Q: What does SevenNet-0+D3(BJ) (machine-learned potential) give for Ga$_4$TeSe$_3$ in P3m1 (+1% strain applied along the [0001] axis) (remark: without LO-TO splitting)?
A: The highest Γ-point phonon frequency is 282 cm^-1.

Q: What does GFN1-xTB (tight binding) give for Sn$_2$Si$_3$Ge$_5$ in R3m (remark: without LO-TO splitting)?
A: The highest Γ-point phonon frequency is 348 cm^-1.

Task: estimate the SevenNet-l3i5 (machine-learned potential) result for B2 YRh in Pm-3m (remark: without LO-TO splitting).
Answer: highest Γ-point phonon frequency 125 cm^-1

Q: What does MACE-MPA-0 (machine-learned potential) give for Zr$_3$Si$_3$N$_8$ in P-6 (remark: without LO-TO splitting)?
A: The highest Γ-point phonon frequency is 767 cm^-1.

Task: estimate the PET-OMat-S (machine-learned potential) result for Sc$_3$Ga$_2$AlN$_6$ in Cm (remark: without LO-TO splitting).
Answer: highest Γ-point phonon frequency 734 cm^-1

Task: estimate the PET-OMAD-S+D3(BJ) (machine-learned potential) result for 3C-silicon carbide (remark: without LO-TO splitting).
Answer: highest Γ-point phonon frequency 797 cm^-1
In experiments on SiC (F-43m), the highest zone-centre phonon is 797.5 cm⁻¹ (3C (zinc blende), 292 K, FTIR reflectance).

Task: estimate the MACE-MPA-0 (machine-learned potential) result for Mn$_6$AuInC$_2$ in P4/mmm (remark: without LO-TO splitting).
Answer: highest Γ-point phonon frequency 533 cm^-1

Task: estimate the MACE-MPA-0 (machine-learned potential) result for a two-dimensional (2D) nanosheet of AsSbSeTe$_2$ (remark: without LO-TO splitting).
Answer: highest Γ-point phonon frequency 205 cm^-1

Task: estimate the PET-MAD-S 1.6 (machine-learned potential) result for Ti$_3$Mo$_3$Si$_4$ in Amm2 (remark: without LO-TO splitting).
Answer: highest Γ-point phonon frequency 492 cm^-1

Task: estimate the PET-OMat-S (machine-learned potential) result for hcp Re in P63/mmc (+1.6% uniaxial strain along [1-100]) (remark: without LO-TO splitting).
Answer: highest Γ-point phonon frequency 124 cm^-1

Task: estimate the PBE+D3(BJ) result for In3GaSe4 in P3m1 (remark: without LO-TO splitting).
Answer: highest Γ-point phonon frequency 262 cm^-1

Q: What does vdW-DF give for AgO4I in I-42m (remark: without LO-TO splitting)?
A: The highest Γ-point phonon frequency is 647 cm^-1.

Task: estimate the PET-MAD-S 1.6 (machine-learned potential) result for Ge$_3$S$_2$Se in P-3m1 (remark: without LO-TO splitting).
Answer: highest Γ-point phonon frequency 230 cm^-1

Q: What does DFT-PBEsol give for Cu2O in Pn-3m (+1.5% biaxial strain in the (001) plane) (remark: without LO-TO splitting)?
A: The highest Γ-point phonon frequency is 655 cm^-1.
As measured, unstrained Cu2O (Pn-3m) has a highest zone-centre phonon of 79 meV (Γ4- (Γ15-) mode).

Task: estimate the PET-OMat-S (machine-learned potential) result for MgCd$_3$Hg$_3$Te$_7$ in R3m (remark: without LO-TO splitting).
Answer: highest Γ-point phonon frequency 246 cm^-1

Q: What does DFT-r2SCAN give for dhcp copper (+1.5% strain applied along the [11-20] axis) (remark: without LO-TO splitting)?
A: The highest Γ-point phonon frequency is 259 cm^-1.

Task: estimate the rev-vdW-DF2 result for WMoSe$_3$Te in P3m1 (under biaxial strain of -0.8% in the (0001) plane) (remark: without LO-TO splitting).
Answer: highest Γ-point phonon frequency 339 cm^-1

Q: What does PET-OMat-S+D3(BJ) (machine-learned potential) give for HfSi$_5$N$_8$ in I-4 (remark: without LO-TO splitting)?
A: The highest Γ-point phonon frequency is 960 cm^-1.

Q: What does DFT-r2SCAN give for Ba$_2$LaTaO$_6$ in R-3 (under biaxial strain of +4.5% in the (0001) plane) (remark: without LO-TO splitting)?
A: The highest Γ-point phonon frequency is 733 cm^-1.

Task: estimate the PET-OMAD-S+D3(BJ) (machine-learned potential) result for ε-indium monoselenide (-2.4% biaxial strain parallel to (0001), zero out-of-plane strain) (remark: without LO-TO splitting).
Answer: highest Γ-point phonon frequency 243 cm^-1
In experiments on unstrained InSe (P-6m2), the highest zone-centre phonon is 226 cm⁻¹ (Raman scattering).

Task: estimate the PET-OMat-S (machine-learned potential) result for HfWAlC in P-6m2 (remark: without LO-TO splitting).
Answer: highest Γ-point phonon frequency 644 cm^-1

Task: estimate the DFT-PBEsol result for antiferrodistortive STO (+2% strain applied along the [001] axis) (remark: without LO-TO splitting).
Answer: highest Γ-point phonon frequency 806 cm^-1
When unstrained SrTiO3 (cubic perovskite, Pm-3m) is measured, the highest zone-centre phonon is 544 cm⁻¹ (single crystal, 300 K, infrared ellipsometry).

Q: What does RPBE give for zinc(II) oxide in F-43m (under biaxial strain of +2% in the (111) plane) (remark: without LO-TO splitting)?
A: The highest Γ-point phonon frequency is 333 cm^-1.
In experiments on unstrained ZnO (P63mc), the highest zone-centre phonon is 551.7 cm⁻¹ (single crystal, 10 K, inelastic neutron scattering).

Task: estimate the DFT-PBEsol result for akimotoite (MgSiO3) in R-3 (+1% uniaxial strain along [0001]) (remark: without LO-TO splitting).
Answer: highest Γ-point phonon frequency 766 cm^-1
As measured, unstrained MgSiO3 (R-3) has a highest zone-centre phonon of 802 cm⁻¹ (powder, 293 K, Raman spectroscopy).

Task: estimate the PET-OMAD-S (machine-learned potential) result for magnesium germanium nitride in R3m (remark: without LO-TO splitting).
Answer: highest Γ-point phonon frequency 811 cm^-1

Q: What does PET-MAD-S 1.6 (machine-learned potential) give for PbSi$_4$C$_5$ in R3m (remark: without LO-TO splitting)?
A: The highest Γ-point phonon frequency is 890 cm^-1.

Q: What does DFT-PBE give for CaGa2P2 in P63/mmc (at 2 GPa) (remark: without LO-TO splitting)?
A: The highest Γ-point phonon frequency is 325 cm^-1.

Q: What does PET-OMat-S (machine-learned potential) give for SmRh2InBi in I4mm (remark: without LO-TO splitting)?
A: The highest Γ-point phonon frequency is 219 cm^-1.

Task: estimate the DFT-PBE result for GaAlO3 in R3c (remark: without LO-TO splitting).
Answer: highest Γ-point phonon frequency 684 cm^-1

Task: estimate the GFN1-xTB (tight binding) result for SnGeBi$_4$Se$_8$ in C2/m (remark: without LO-TO splitting).
Answer: highest Γ-point phonon frequency 221 cm^-1

Task: estimate the SevenNet-0 (machine-learned potential) result for Lu$_2$VCrO$_6$ in P4/mmm (remark: without LO-TO splitting).
Answer: highest Γ-point phonon frequency 866 cm^-1

Task: estimate the MACE-MPA-0 (machine-learned potential) result for CoAu$_2$CdZn$_4$ in R-3m (remark: without LO-TO splitting).
Answer: highest Γ-point phonon frequency 179 cm^-1